Task: estimate the r2SCAN+rVV10 result for a neutral Cu interstitial in NbCl2BrI (space group Immm) (30-atom cell).
Answer: theoretical largest E$_{g}$ near the Fermi energy 0.833 eV and theoretical HOMO-LUMO gap 0.086 eV

Task: estimate the r2SCAN+rVV10 result for As substituting for P in KZnP (space group P63/mmc) (1 in 8).
Answer: theoretical largest E$_{g}$ near the Fermi energy 1.293 eV and theoretical HOMO-LUMO gap 1.293 eV

Task: estimate the HSE06 result for a Sn substitutional on Cd (SnCd) in stannite CdCu$_{2}$GeTe$_{4}$ (1 of 5 replaced) (remark: doubtful).
Answer: theoretical largest E$_{g}$ near the Fermi energy 0.789 eV and theoretical HOMO-LUMO gap 0.789 eV

Q: What does PBEsol give for a neutral Cd interstitial (Cd$_\text{i}$) in CdO$_{3}$Sr$_{2}$ (space group Imm2, #44) (simulation box of 30 atoms)?
A: The theoretical largest E$_{g}$ near the Fermi energy is 0.793 eV and the theoretical HOMO-LUMO gap is 0.793 eV.

Q: What does HSE12s give for a Br substitutional on F (BrF) in AgF$_{6}$Rb$_{2}$Sc (space group I4/mmm, #139) (1 of 18 replaced)?
A: The theoretical largest E$_{g}$ near the Fermi energy is 4.802 eV and the theoretical HOMO-LUMO gap is 4.802 eV.

Q: What does HSE06 give for a B substitutional on C (BC) in magnesium carbodiimide (space group P6$_{3}$/mmc, #194) (12.5% B-doped)?
A: The theoretical largest E$_{g}$ near the Fermi energy is 4.361 eV, the theoretical HOMO-LUMO gap is 0.000 eV, the cell spin magnetic moment is 1 μB and the maximum local spin moment is 0.199 μB.

Task: estimate the MGGAC result for O$_{10}$Te$_{2}$V$_{2}$Zn (space group P$\bar{1}$, #2).
Answer: theoretical largest E$_{g}$ near the Fermi energy 2.309 eV and theoretical HOMO-LUMO gap 2.309 eV

Task: estimate the DD-r2SCANH result for MgS$_{7}$SeZn$_{7}$ (space group P3m1, #156).
Answer: theoretical largest E$_{g}$ near the Fermi energy 3.434 eV and theoretical HOMO-LUMO gap 3.434 eV

Task: estimate the DD-RSH-CAM result for a Co substitutional on P (CoP) in silver tetrathiophosphate (space group Pmn2$_{1}$, #31) (1 of 4 replaced) (remark: doubtful).
Answer: theoretical largest E$_{g}$ near the Fermi energy 1.270 eV
Experimentally, undoped Ag3PS4 (Pmn21) has an optical gap of 2.43 eV (at room temperature, by diffuse reflectance).

Task: estimate the HSE06 result for an As substitutional on Se (AsSe) (next to 6 Ge) in Ge$_{5}$Se$_{3}$SnTe$_{3}$ (space group Cm, #8) (1 of 9 replaced).
Answer: theoretical largest E$_{g}$ near the Fermi energy 0.487 eV and theoretical HOMO-LUMO gap 0.000 eV

Task: estimate the SCAN+rVV10 result for a neutral K vacancy defect (VK) (site 2 of 2) in I$_{6}$K$_{2}$LaRb (space group R3, #146) (simulation box of 30 atoms).
Answer: theoretical largest E$_{g}$ near the Fermi energy 3.688 eV and theoretical HOMO-LUMO gap 0.000 eV

Q: What does HISS give for a neutral K interstitial (K$_\text{i}$) in potassium tetrafluoromanganate(III) (space group P2$_{1}$/c, #14) (simulation box of 24 atoms)?
A: The theoretical largest E$_{g}$ near the Fermi energy is 1.450 eV, the theoretical HOMO-LUMO gap is 1.117 eV, the cell spin magnetic moment is 17 μB and the maximum local spin moment is 4.172 μB.

Task: estimate the r²SCAN result for a neutral N-on-P antisite in Al5NP4 (space group I-4) (30-atom cell).
Answer: theoretical largest E$_{g}$ near the Fermi energy 1.808 eV and theoretical HOMO-LUMO gap 1.808 eV

Q: What does HSE06 give for Al$_{6}$As$_{6}$GaSb (space group R3m, #160)?
A: The theoretical largest E$_{g}$ near the Fermi energy is 1.005 eV and the theoretical HOMO-LUMO gap is 1.005 eV.

Q: What does r2SCAN0 give for a neutral S vacancy defect (VS) (site 1 of 2) in Mg$_{3}$S$_{2}$Se (space group Cc, #9) (simulation box of 72 atoms)?
A: The theoretical largest E$_{g}$ near the Fermi energy is 3.773 eV and the theoretical HOMO-LUMO gap is 3.773 eV.

Task: estimate the DD-r2SCANH result for a Pb substitutional on Nb (PbNb) in Ba$_{2}$LaNbO$_{6}$ (space group C2/m, #12) (1 of 4 replaced).
Answer: theoretical largest E$_{g}$ near the Fermi energy 3.715 eV, theoretical HOMO-LUMO gap 0.000 eV, cell spin magnetic moment 1 μB and maximum local spin moment 0.186 μB

Task: estimate the HSE06@PBE result for Cd5S4Se (space group Cm).
Answer: theoretical largest E$_{g}$ near the Fermi energy 1.547 eV and theoretical HOMO-LUMO gap 1.547 eV

Task: estimate the HSE06 result for P substituting for O in wurtzite BeO (space group P63mc) (1 in 36).
Answer: theoretical largest E$_{g}$ near the Fermi energy 5.265 eV, theoretical HOMO-LUMO gap 0.000 eV, cell spin magnetic moment 1 μB and maximum local spin moment 0.346 μB
In experiments on undoped BeO (P63mc), the band gap is 10.5 eV.

Task: estimate the HSE06 result for Ga7P5Sb2 (space group Cm).
Answer: theoretical largest E$_{g}$ near the Fermi energy 0.533 eV and theoretical HOMO-LUMO gap 0.533 eV

Task: estimate the PBEsol result for an As substitutional on Se (AsSe) (site 2 of 3) in Cd$_{7}$MgSe$_{6}$Te$_{2}$ (space group C2, #5) (1 of 18 replaced).
Answer: theoretical largest E$_{g}$ near the Fermi energy 0.634 eV and theoretical HOMO-LUMO gap 0.000 eV

Task: estimate the PBEsol result for a Se substitutional on O (SeO) in O$_{6}$Ra$_{2}$SbSc (space group Fm$\bar{3}$m, #225) (4.17% Se-doped).
Answer: theoretical largest E$_{g}$ near the Fermi energy 2.265 eV and theoretical HOMO-LUMO gap 2.265 eV

Q: What does optB86b-vdW give for BiMg$_{2}$O$_{6}$Y (space group R3, #146)?
A: The theoretical largest E$_{g}$ near the Fermi energy is 3.376 eV and the theoretical HOMO-LUMO gap is 1.909 eV.

Task: estimate the DD-RSH-CAM result for ringwoodite (dimagnesium silicate).
Answer: theoretical largest E$_{g}$ near the Fermi energy 9.388 eV and theoretical HOMO-LUMO gap 9.388 eV
In experiments on Mg2SiO4 (Pnma), the optical gap is 8.4 eV (optical absorption and reflectivity).

Q: What does HSE06 give for a S substitutional on O (SO) (site 1 of 4) in Ba$_{2}$MgO$_{3}$ (space group C2/c, #15) (1 of 12 replaced)?
A: The theoretical largest E$_{g}$ near the Fermi energy is 4.742 eV and the theoretical HOMO-LUMO gap is 4.742 eV.

Task: estimate the LDA result for a neutral Ca-on-Ba antisite (CaBa) in Ba$_{4}$CaF$_{10}$ (space group I4/m, #87) (simulation box of 30 atoms).
Answer: theoretical largest E$_{g}$ near the Fermi energy 6.133 eV and theoretical HOMO-LUMO gap 6.133 eV

Q: What does LDA give for CuGeSe$_{7}$Y$_{3}$ (space group P6$_{3}$, #173)?
A: The theoretical largest E$_{g}$ near the Fermi energy is 1.174 eV and the theoretical HOMO-LUMO gap is 1.174 eV.

Q: What does HSE06 give for delafossite copper(I) aluminate (space group R$\bar{3}$m, #166)?
A: The theoretical largest E$_{g}$ near the Fermi energy is 3.528 eV and the theoretical HOMO-LUMO gap is 3.528 eV.

Task: estimate the HSE06 result for KAsSe2 (space group Cc).
Answer: theoretical largest E$_{g}$ near the Fermi energy 2.291 eV and theoretical HOMO-LUMO gap 2.291 eV

Q: What does HSE06 give for Ag$_{2}$Cd$_{4}$ClS$_{7}$Tl$_{2}$ (space group Cm, #8) (near configuration) (remark: doubtful)?
A: The theoretical largest E$_{g}$ near the Fermi energy is 0.869 eV.

Task: estimate the DD-RSH-CAM result for a Cl substitutional on O (ClO) (next to 4 Mg and 2 Ni) in MgNiO$_{2}$ (space group Pmmm, #47) (1 of 24 replaced).
Answer: theoretical largest E$_{g}$ near the Fermi energy 1.105 eV, theoretical HOMO-LUMO gap 1.042 eV, cell spin magnetic moment 1 μB and maximum local spin moment 1.818 μB

Task: estimate the SOGGA11-X result for a neutral Ge-on-Sn antisite (GeSn) in Ge$_{3}$Si$_{3}$Sn$_{2}$ (space group Amm2, #38) (simulation box of 32 atoms).
Answer: theoretical largest E$_{g}$ near the Fermi energy 1.862 eV and theoretical HOMO-LUMO gap 1.862 eV

Task: estimate the HSE06 result for a neutral N vacancy defect (VN) (next to 2 Al) in Al$_{3}$In$_{2}$N$_{5}$ (space group C2, #5) (simulation box of 30 atoms).
Answer: theoretical largest E$_{g}$ near the Fermi energy 2.553 eV and theoretical HOMO-LUMO gap 0.000 eV